First-principles data

umangite (Cu3Se2)
functional: r²SCAN+rVV10
remark: the magnetic order is undecided
maximum local magnetic moment: 0.11 μB
magnetisation μ_0M: 0.07 T
abs(P(E_F)): 22 %
energy of the lowest non-ferromagnetic order relative to the ferromagnetic state: 1.3 meV per magnetic atom

YMgFeCoGe2 (space group P-4m2, No. 115)
functional: r²SCAN
maximum local magnetic moment: 2.84 μB
magnetisation μ_0M: 0.00 T
abs(P(E_F)): 0.00 %
energy of the lowest non-ferromagnetic order relative to the ferromagnetic state: -10 meV per magnetic atom

Li2CuVO4 (space group Imma, No. 74)
functional: r²SCAN+U
maximum local magnetic moment: 0.84 μB
magnetisation μ_0M: 0.16 T
energy of the lowest non-ferromagnetic order relative to the ferromagnetic state: -19 meV per magnetic atom

AcCo2Ni3 (space group Pmma, No. 51)
functional: r²SCAN
maximum local magnetic moment: 1.77 μB
magnetisation μ_0M: 0.56 T
abs(P(E_F)): 48 %
energy of the lowest non-ferromagnetic order relative to the ferromagnetic state: 23 meV per magnetic atom

Cr2Cu5Ga3 (space group P4/nmm)
functional: r²SCAN
maximum local magnetic moment: 3.22 μB
magnetisation μ_0M: 0.00 T
abs(P(E_F)): 0.00 %
energy of the lowest non-ferromagnetic order relative to the ferromagnetic state: -228.9 meV per magnetic atom

SrV3NSe4 (space group Amm2)
functional: r²SCAN
maximum local magnetic moment: 1.51 μB
magnetisation μ_0M: 0.00 T
energy of the lowest non-ferromagnetic order relative to the ferromagnetic state: -64 meV per magnetic atom

TiV2O6 (space group P42/mnm)
functional: r²SCAN+U
maximum local magnetic moment: 0.83 μB
magnetisation μ_0M: 0.26 T
energy of the lowest non-ferromagnetic order relative to the ferromagnetic state: 5.1 meV per magnetic atom

Ge2IrO6 (space group P-3m1, No. 164)
functional: r²SCAN
remark: the magnetic order is undecided
maximum local magnetic moment: 0.50 μB
magnetisation μ_0M: 0.11 T
abs(P(E_F)): 100 %
energy of the lowest non-ferromagnetic order relative to the ferromagnetic state: 0.0 meV per magnetic atom

FeF3 (space group P6322)
functional: r²SCAN+U
maximum local magnetic moment: 4.08 μB
magnetisation μ_0M: 0.00 T
energy of the lowest non-ferromagnetic order relative to the ferromagnetic state: -119.1 meV per magnetic atom
measured: FeF3 (Fd-3m): ordered moment = 3.32 μB (for Fe, by neutron scattering); FeF3 (R-3c): saturation magnetisation = 0.004 T (300 K)

MnGeO2(BO3) (space group P21/c, No. 14)
functional: r²SCAN+U
maximum local magnetic moment: 3.34 μB
magnetisation μ_0M: 0.63 T
energy of the lowest non-ferromagnetic order relative to the ferromagnetic state: 2 meV per magnetic atom

GdTi4Fe5 (space group P4/m, No. 83)
functional: r²SCAN
maximum local magnetic moment: 7.40 μB
magnetisation μ_0M: 0.20 T
abs(P(E_F)): 42 %

MnNb2N3 (space group Cmcm, No. 63)
functional: r²SCAN
maximum local magnetic moment: 3.79 μB
magnetisation μ_0M: 0.00 T
abs(P(E_F)): 0.00 %
energy of the lowest non-ferromagnetic order relative to the ferromagnetic state: -79 meV per magnetic atom

Mn3Se2S (space group R-3m)
functional: r²SCAN+rVV10
maximum local magnetic moment: 4.28 μB
magnetisation μ_0M: 0.00 T
energy of the lowest non-ferromagnetic order relative to the ferromagnetic state: -168 meV per magnetic atom

La8MgCo6 (space group R-3, No. 148)
functional: r²SCAN
maximum local magnetic moment: 1.39 μB
magnetisation μ_0M: 0.03 T
abs(P(E_F)): 1 %
energy of the lowest non-ferromagnetic order relative to the ferromagnetic state: -55 meV per magnetic atom

RhPd2 (space group I4/mmm, No. 139)
functional: r²SCAN
remark: the magnetic order is undecided
maximum local magnetic moment: 0.42 μB
magnetisation μ_0M: 0.22 T
abs(P(E_F)): 35 %
energy of the lowest non-ferromagnetic order relative to the ferromagnetic state: 0.0 meV per magnetic atom

NiAl3SiN5 (space group P2221, No. 17)
functional: r²SCAN
maximum local magnetic moment: 1.42 μB
magnetisation μ_0M: 0.00 T
energy of the lowest non-ferromagnetic order relative to the ferromagnetic state: -68 meV per magnetic atom

BaV2Sb2 (space group Pm, No. 6)
functional: r²SCAN
maximum local magnetic moment: 1.92 μB
magnetisation μ_0M: 0.00 T
abs(P(E_F)): 1 %

Ti2GeO3 (space group P4/mmm, No. 123)
functional: r²SCAN+U
remark: the magnetic order is undecided
maximum local magnetic moment: 0.12 μB
magnetisation μ_0M: 0.00 T
abs(P(E_F)): 0.00 %
energy of the lowest non-ferromagnetic order relative to the ferromagnetic state: -2 meV per magnetic atom

InGaV2O6 (space group R3, No. 146)
functional: r²SCAN+U
maximum local magnetic moment: 1.54 μB
magnetisation μ_0M: 0.00 T
energy of the lowest non-ferromagnetic order relative to the ferromagnetic state: -7 meV per magnetic atom

GdInO2 (space group P3m1, No. 156)
functional: r²SCAN
remark: the magnetic order is undecided
maximum local magnetic moment: 6.85 μB

Ni2Sb2Se5 (space group P3m1, No. 156)
functional: r²SCAN+rVV10
maximum local magnetic moment: 1.24 μB
magnetisation μ_0M: 0.00 T
abs(P(E_F)): 0.00 %

Fe4As2O9 (space group P321)
functional: r²SCAN+U+rVV10
maximum local magnetic moment: 3.93 μB
magnetisation μ_0M: 0.00 T
energy of the lowest non-ferromagnetic order relative to the ferromagnetic state: -136 meV per magnetic atom

LiCoF4 (space group I41md, No. 109)
functional: r²SCAN+U
maximum local magnetic moment: 3.10 μB
magnetisation μ_0M: 0.00 T
energy of the lowest non-ferromagnetic order relative to the ferromagnetic state: -34 meV per magnetic atom
measured: LiCoF4 (P21/c): ordered moment = 3.62 μB (for Co, at 2 K, by neutron diffraction, on a powder)

HfMnCo2B2 (space group P6/mmm)
functional: r²SCAN
maximum local magnetic moment: 1.89 μB
magnetisation μ_0M: 0.40 T
abs(P(E_F)): 8 %
energy of the lowest non-ferromagnetic order relative to the ferromagnetic state: 23 meV per magnetic atom